Task: estimate the r²SCAN result for Nb2Bi3LaPbO11Te (space group P21, no. 4) (remark: without LO-TO splitting).
Answer: highest optical phonon frequency at Γ 870 1/cm

Q: What does PBEsol+U give for ordered K0.5Na0.5MoO2 (space group C2/m, no. 12) (remark: without LO-TO splitting)?
A: The highest optical phonon frequency at Γ is 527 1/cm.

Q: What does PBEsol+U give for chromium tantalate (space group P-421m, no. 113) (remark: without LO-TO splitting)?
A: The highest optical phonon frequency at Γ is 846 1/cm.

Task: estimate the r²SCAN result for BeAc2O4 (space group P21/c, no. 14) (remark: without LO-TO splitting).
Answer: highest optical phonon frequency at Γ 808 1/cm

In experiments on LiNbO3 (R-3), the highest zone-centre phonon is 738 cm⁻¹ (powder, Raman scattering).
Task: estimate the r²SCAN result for ferroelectric LN (space group R3c, no. 161) (remark: without LO-TO splitting).
Answer: highest optical phonon frequency at Γ 889 1/cm

Task: estimate the r2SCAN+rVV10 result for Bi3NaS5 (space group C2/c, no. 15) (remark: without LO-TO splitting).
Answer: highest optical phonon frequency at Γ 273 1/cm

Q: What does PBE0 give for ErCsO2 (space group I-42d, no. 122) (remark: without LO-TO splitting)?
A: The highest optical phonon frequency at Γ is 708 1/cm.

Task: estimate the r2SCAN0 result for cubic perovskite strontium metasilicate (remark: without LO-TO splitting).
Answer: highest optical phonon frequency at Γ 665 1/cm

Task: estimate the r2SCANh result for barium tantalum oxynitride (space group Pmc21, no. 26) (remark: without LO-TO splitting).
Answer: highest optical phonon frequency at Γ 969 1/cm

Q: What does PBEsol+U give for MoVCuO6 (space group C2, no. 5) (remark: without LO-TO splitting)?
A: The highest optical phonon frequency at Γ is 972 1/cm.

Task: estimate the r2SCAN+D4 result for rhombohedral bismuth iodide (remark: without LO-TO splitting).
Answer: highest optical phonon frequency at Γ 138 1/cm

Task: estimate the r2SCAN+rVV10 result for Ge4SeS7 (space group C2/c) (remark: without LO-TO splitting).
Answer: highest optical phonon frequency at Γ 434 1/cm